Computed values

With DFT (PBEsol), we obtain for ordered Ga₀.₅Al₀.₅N [Pmn2₁] a unit-cell parameter a of 3.146 angstrom, a length of lattice vector b of 5.447 angstrom, a unit-cell parameter c of 5.093 angstrom, a density of 4.746 g cm⁻³, a nearest-neighbor distance averaged over all atoms of 1.902 angstrom and a shortest interatomic distance involving Ga of 1.936 angstrom.
Calculations on pyrite-type ruthenium disulfide [Pa-3] (+1.5% biaxial strain in (001), no Poisson relaxation) with DFT (PBEsol) yield a calculated minimum direct band gap of 0.735 eV. Experiment gives unstrained RuS2 (Pa-3) a smallest direct gap of 1.85 eV.
With DFT (PBE), we obtain for Tl₃ClBr₂ [P-6m2] (+2.4% (0001) biaxial strain) a unit-cell parameter a of 4.696 angstrom, a unit-cell parameter c of 12.03 angstrom, a density of 5.845 g cm⁻³, a nearest-neighbor distance averaged over all atoms of 3.354 angstrom, a shortest Cl–neighbor distance in the first coordination shell of 3.308 angstrom and a distance from Cl to its farthest first-shell neighbor of 3.308 angstrom.
Calculations on Cu3GaN [Pm-3m] with DFT (PBEsol) yield a density of 7.587 g cm⁻³, a nearest-neighbor distance averaged over all atoms of 2.120 angstrom, a unit-cell parameter a of 3.916 angstrom and an average Cu-site bond length (2 nearest neighbors) of 1.958 angstrom.
With DFT (PBEsol), we obtain for Pb₃HgSeTe₃ [R3m] a formation energy per atom of -0.1 eV per atom.
Calculations on Li4Br3Cl [Pm-3m] (+1.12% shear strain between [001] and [110]) with DFT (PBEsol) yield a calculated minimum direct band gap of 5.239 eV.
With r2SCAN meta-GGA, we obtain for Mg2ZrSiO6 [R3] (remark: doubtful) an electron effective mass of 1.46 mₑ.
Calculations on BaPbPI [Pmm2] (on the lattice of BaPbAsI) with DFT (PBE) yield a nearest-neighbor distance averaged over all atoms of 3.029 angstrom and an average P-site bond length (4 nearest neighbors) of 2.972 angstrom.
With PBE+U, we obtain for NbNi₅O₈ [C2/m] a magnetic moment of 0.1 μ_B/atom.
Calculations on TaNbO₅ [Pmmm] with DFT (PBEsol) yield a formation energy per atom of -2.8 eV per atom.
With DFT (PBEsol), we obtain for β-MoGe2 [I4/mmm] (+0.5% biaxial strain in the (001) plane) a lattice strain perpendicular to the (001) planes of -0.235 %.
With optB86b-vdW, we obtain for Pb₂TiSnO₆ [Amm2] (remark: doubtful) a hole effective mass (harmonic mean over directions) of 0.648 mₑ.
Calculations on TaZrN₂ [P-6m2] with DFT (PBEsol) (remark: doubtful) yield an average v_F of 4.558 10⁵ m/s.
With DFT (PBEsol), we obtain for ordered W₀.₅Mo₀.₅O₃ [P4/mmm] (under an applied pressure of 5 GPa) (remark: doubtful) a density of states within about 0.2 eV of the Fermi energy of 0.087 states/eV per atom.
With SevenNet-l3i5 (machine-learned potential), we obtain for In₄PO₄Cl [C2/m] (remark: without LO-TO splitting) an ω_max(Γ) of 546 cm^-1.
With DFT (PBE), we obtain for cubic cadmium sulfide [F-43m] (+1.5% strain along [111], no Poisson relaxation) (remark: without LO-TO splitting) an ω_max(Γ) of 212 cm^-1. Experiment gives CdS (F-43m) a highest zone-centre phonon of 246 cm⁻¹ (film, 4.1 nm, 100 K, in situ resonant Raman).
Calculations on hcp titanium (+1.6% (0001) biaxial strain) with DFT (PBEsol) yield a density of states within about 0.2 eV of the Fermi energy of 1.079 states/eV per atom, an average v_F of 2.707 10⁵ m/s, an E_strained − E_unstrained of 3.907 meV/atom and a direction-averaged in-plane stress σ_ip (positive for tension) of 3.105 GPa.
With DFT (PBE), we obtain for NiAgPt₂ [P4/mmm] (lattice parameters set to NiAgCu₂ values) (remark: doubtful) an average v_F of 3.594 10⁵ m/s.
Calculations on GeAs₂CS₅ [P3m1] with MACE-MPA-0 (machine-learned potential) (remark: doubtful: it includes the strain energy of another functional's geometry) yield a formation energy per atom of 0.4 eV per atom.
With RPBE, we obtain for ordered Hf₀.₅Zr₀.₅N [P4/mmm] a mean atomic volume of 12 Å3/atom.
Calculations on Lu3Sc5Se [P-62m] (on the lattice of Lu3Sc5Te) with revPBE yield a density of states within about 0.2 eV of the Fermi energy of 1.249 states/eV per atom.
Calculations on Hf₂TaNiSi₄ [Pm] with r²SCAN+rVV10 yield a mean atomic volume of 15 Å3/atom.
With DFT (PBE), we obtain for YC₂ (yttrium dicarbide) [P6/mmm] (remark: without LO-TO splitting) an ω_max(Γ) of 466 cm^-1.
Calculations on ordered GaTe₀.₂₅Se₀.₇₅ [P3m1] (+1% (0001) biaxial strain) with PBE+D3(BJ) yield a lattice strain perpendicular to the (0001) planes of -0.712 %.